DFT results

MoNbSe8W2 (Pmm2) was studied in TPSS (remark: doubtful: it includes the strain energy of another functional's geometry), where its ΔE_f equals -0.65 eV per atom.

Hf2NbO8Ti (P2) was studied in DFT (PBE) (remark: doubtful: it includes the strain energy of another functional's geometry), where its ΔE_f equals -3.11 eV per atom.

Within MACE-MPA-0+D3(BJ) (machine-learned potential), PtS2Se2Ti (P2/m) is found to have a B_0 of 36 GPa.

Mo2W (Fmmm) (+3% uniaxial strain along [001]) was studied in DFT (PBE), where its average DOS within approximately ±0.2 eV of the Fermi level equals 0.575 states/eV per atom and its average electron speed at the Fermi level equals 7.360 10⁵ m/s.

Within DFT (PBE), hexagonal FeGe (P6/mmm) (spins alternating (0001) planes) is found to have a magnetic moment of 0.00 μB per atom. In the lab, FeGe (cubic B20, P213) shows a saturation moment per atom of 0.5 μB.

Within PET-OMAD-S (machine-learned potential), N8Nb3Ti4Zr (R3m) (at 20 GPa) is found to have a V/N of 9.4 A^3/atom.

Y3GaN4 (P3m1) was studied in GW (G0W0 from PBE), where its calculated band-gap energy equals 1.48 eV.

Within DFT (r2SCAN), Pd3Si3TaTi2 (Amm2) (+4.5% shear strain between [010] and [100]) is found to have an average nearest-neighbor distance ⟨d_NN⟩ of 2.491 Å, a shortest center-to-vertex distance in the Ta coordination polyhedron of 2.624 Å and a d_max from Ta to its first coordination shell of 3.346 Å.

Within DFT (PBEsol), Ag2CoCu (P2/m) (-1.6% biaxial strain in the (010) plane) (remark: doubtful) is found to have a perpendicular strain ε_⊥ along the (010) normal of 1.382 %.

Within DFT (PBEsol), Mn2MoNbO8 (Pm) (remark: doubtful) is found to have an average DOS within approximately ±0.4 eV of the Fermi level of 0.327 states/eV per atom and a largest local magnetic moment (spin contribution) of 3.083 μ_B.

Within DFT (r2SCAN), HfB2 (P6/mmm) (on the lattice of AlB2) is found to have an average nearest-neighbor distance ⟨d_NN⟩ of 1.944 Å and an avg. NN distance at the Hf site (12 neighbors) of 2.374 Å.

Al2AsSb (R3m) (-2% uniaxial strain along [11-20]) was studied in DFT (PBEsol), where its total energy per atom referenced to zero strain equals 2.984 meV per atom and its uniaxial tensile stress (negative in compression) equals -1.828 GPa.

Li2BiPF12 (P-1) was studied in PET-MAD-S 1.6 (machine-learned potential), where its B_0 equals 19 GPa.

Within DFT (r2SCAN), Li3MnB3O7 (P-1) is found to have a magnetic moment of 0.00 μB per atom.

A nanosheet of MoSe4W (+2% biaxial strain in its plane) was studied in HSE03, where its calculated smallest direct gap equals 1.586 eV.

Within rev-vdW-DF2, AlB5N6 (Amm2) (at 3 GPa) is found to have a d_max from N to its first coordination shell of 1.537 Å and a relative volume variation of -6.751 %.

I6Li2Pd (I4/mmm) (at 0.5 GPa) was studied in DFT (PBE), where its cell length a equals 8.552 Å, its c-axis length equals 8.733 Å, its volumetric mass density equals 4.585 g cm⁻³, its average nearest-neighbor distance ⟨d_NN⟩ equals 2.953 Å, its shortest center-to-vertex distance in the I coordination polyhedron equals 2.668 Å and its relative volume variation equals -2.838 %.

Within DFT (PBEsol), B11 AgTi (P4/nmm) (+0.75% uniaxial strain along [100]) is found to have a c-axis length of 7.994 Å, a volumetric mass density of 7.777 g cm⁻³, an average nearest-neighbor distance ⟨d_NN⟩ of 2.820 Å, a shortest center-to-vertex distance in the Ti coordination polyhedron of 2.766 Å, a d_max from Ti to its first coordination shell of 2.895 Å and an average Poisson strain of -0.220 %. In the lab, unstrained AgTi (γCuTi type (B11), P4/nmm) shows a = 2.9, c = 8.15 Å (converted to the accepted unit cell).

Within DFT (PBEsol), NaCl-type SY is found to have an average DOS within approximately ±0.4 eV of the Fermi level of 0.429 states/eV per atom.

Within GFN1-xTB (tight binding), As2B3GaN2 (P3m1) is found to have an arithmetic mean of the Voigt and Reuss shear moduli of 37.94 GPa, a Hill Young's modulus E_H of 105.5 GPa, a single-crystal elastic constant C11 of 209.7 GPa, a single-crystal elastic constant C12 of 197.5 GPa, a single-crystal elastic constant C13 of 65.04 GPa and a single-crystal elastic constant C33 of 379.5 GPa.

Within DFT (PBE), Cs2MnSnTe4 (Fddd) (+2.4% uniaxial strain along [010]) is found to have a cell length a of 6.780 Å, a cell length b of 16.22 Å, a c-axis length of 26.01 Å, a volumetric mass density of 4.411 g cm⁻³, an average nearest-neighbor distance ⟨d_NN⟩ of 3.078 Å and a shortest center-to-vertex distance in the Cs coordination polyhedron of 3.982 Å. In experiments on Cs2MnSnTe4 (Fddd), a = 6.819, b = 15.063, c = 25.967 Å (diffraction, on the paper's own axes).

Within HSEsol, GaInSe2 (R3m) is found to have a calculated band-gap energy of 1.01 eV.

Al2BiO6Y (I-42m) was studied in DFT (PBE), where its V/N equals 10.7 A^3/atom.

Within WC, NbO6ScSr2 (I4/m) (-1.5% uniaxial strain along [100]) is found to have a V/N of 12.9 A^3/atom.